DFT results

GGA-PBEsol run on trigonal ordered Ga0.5Al0.5As0.5Sb0.5 (P3m1) finished: bulk modulus K = 61 GPa
LDA run on stishovite (SiO2) (P42/mnm) finished: bulk modulus K = 313 GPa [expt.: bulk modulus 298 GPa (stishovite, isothermal, derived from shock data, shock Hugoniot data)]
GGA-PBE run on InSb (F-43m), on the lattice of GaSb finished: bulk modulus K = 87 GPa [expt.: unstrained InSb (zincblende, F-43m): bulk modulus 45.6 GPa (ultrasonic)]
PET-OMat-S (machine-learned potential) run on hexagonal InTiScC (P-6m2) finished: bulk modulus K = 97 GPa
MACE-MPA-0+D3(BJ) (machine-learned potential) run on orthorhombic ordered Hg0.8Cd0.2Te (Imm2) finished: bulk modulus K = 39 GPa
GGA-PBE run on hexagonal ordered Si0.5Ge0.5 (P63/mmc) finished: bulk modulus K = 74 GPa
PET-OMat-S (machine-learned potential) run on tetragonal GaCuCaP2 (I-4m2) finished: bulk modulus K = 63 GPa
PET-MAD-S 1.6 (machine-learned potential) run on B1 LaN finished: bulk modulus K = 136 GPa [expt.: bulk modulus 135.5 GPa (powder, high-pressure XRD)]
PET-OMat-S (machine-learned potential) run on WTi2ZrN4 (P2/m) finished: bulk modulus K = 276 GPa
GGA-PBE run on trigonal SnCuCeH (P-3m1) finished: bulk modulus K = 76 GPa
GGA-PBE run on orthorhombic Ge (Cmcm) finished: bulk modulus K = 49 GPa [expt.: Ge (diamond cubic, Fd-3m): bulk modulus 77 GPa]
GGA-PBE run on rhombohedral GeS (R3m) finished: bulk modulus K = 38 GPa [expt.: GeS (alpha-SnS type, Pnma): bulk modulus 40.7 GPa]